First-principles data

compound; space group; case; expt.; theory; remark; result
theta-TaN; P-6m2; under -1% of biaxial strain in the (0001) plane; unstrained TaN (P-6m2): a = 2.938, c = 2.883 Å (diffraction); PBEsol; -; "a 2.894 Å; unit-cell parameter c 2.886 Å"
hexagonal LaThIr6B4; P6/mmm, no. 191; -; -; PET-MAD-S 1.6 (machine-learned potential); -; ΔHf -0.73 eV atom⁻¹
WRh3; P63/mmc; (0001) surface, 10.8 Å film; -; MACE-MPA-0 (machine-learned potential); -; surface energy γ 2.25 J m⁻²
rhombohedral MnSnCl6; R3, no. 146; -; -; PBE; -; maximum local spin moment 4.351 μ_B
rhombohedral CaPbS2(11-20) slab; R-3m, no. 166; 4.1-Å-thick slab; -; HSE06@PBE; -; calculated direct gap Eg,dir 3.387 eV
tetragonal YSc2InN4; I4/mmm, no. 139; substitutional S impurity at the N site (next to 1 In, 4 Sc and 1 Y), substitution level 1/16; -; PBEsol; -; "calculated widest gap in the density of states around EF 0.441 eV; calculated energy gap between occupied and unoccupied states 0.000 eV"
rhombohedral TaSiC2; R3m, no. 160; neutral C vacancy defect (next to 3 Si and 1 Ta), cell size N_atoms = 28; -; AM05; doubtful: the average over energy may be far from the value at the Fermi level itself, and can even change the other way; electronic DOS in a window of about ±0.4 eV centered on the Fermi energy 0.359 states/eV per atom
Si3GeO8; C2; B substituting for Si (site 1 of 2), 1 in 12; -; HSE06; -; "calculated widest gap in the density of states around EF 5.291 eV; calculated energy gap between occupied and unoccupied states 1.248 eV; total spin magnetic moment of the cell 1 μ_B; maximum local spin moment 0.339 μ_B"
Ge2N2O; -; (110) film, about 9 Å thick, with Sb for the outermost N; -; PBE; -; ionization energy 4.82 eV
lanthanum tritelluride; -; substitutional Se impurity at the Te site (5-fold site) in a sheet, substitution level 1/24; -; WC; -; work function Φ 5.33 eV
monoclinic Al8P3As5; Cm, no. 8; substitutional Se impurity at the As site (site 3 of 5), substitution level 1/10; -; PBEsol; doubtful; "total spin magnetic moment of the cell 0.000 μ_B; maximum local spin moment 0.000 μ_B"
rhombohedral Hf2TiSe6; R-3, no. 148; ultrathin sheet, 2L; -; r2SCAN; -; calculated band gap 0.24 eV
rhombohedral RuPdSi4; R-3m, no. 166; substitutional In impurity at the Si site (10-fold site), substitution level 1/16; -; LDA; doubtful: it includes the strain energy of another functional's geometry; energy of substitution 1.06 eV
Ca2Sb; I4/mmm; (100) surface, 7.1 Å film; -; PBEsol; -; work function Φ 3.02 eV
YScInN3; I4mm; (110) surface, 4.7 Å film; -; PBEsol; -; "average nearest-neighbor distance 2.205 Å; film thickness measured between the outermost atomic centers 2.430 Å; separation of the closest pair of atoms 2.078 Å"
TaSn2S3Se3; Cm; -; -; PBE+D3(BJ); -; ΔHf -0.59 eV atom⁻¹
WMoO6; Pm; sheet, 2 layers; -; HSE06@PBE; -; calculated direct gap Eg,dir 3.197 eV
W2MoSi6; -; (001)-oriented slab, ~10 Å slab cut parallel to {100} of the tetragonal parent structure, with Ta occupying the outermost W sites; -; PBE; -; work function Φ 4.85 eV
AgGaSeTe; Cc; (010) surface, 12.9 Å film; -; vdW-DF-cx; -; ionization energy 5.25 eV
In3Ga2As5; Cm; -; -; PET-OMAD-S (machine-learned potential); -; bulk modulus K 56 GPa
L12 MnZn3(111) slab; Pm-3m, no. 221; 8.8-Å-thick slab; -; PBEsol; "not the ground state; doubtful: it includes the strain energy of another functional's geometry"; surface energy γ 1.39 J m⁻²
monoclinic Lu2LaYB16; Pm, no. 6; -; -; LDA; doubtful: it includes the strain energy of another functional's geometry; ΔHf -0.58 eV atom⁻¹
211 MAX phase Nb2AlC; -; neutral C vacancy defect, cell size N_atoms = 32; -; PBE; -; "average outward movement of the atoms coordinating the defect site 0.009 Å; maximum host-atom displacement 0.019 Å"
BP; P63/mmc; sheet, 3 layers; -; LDA; -; EA 5.46 eV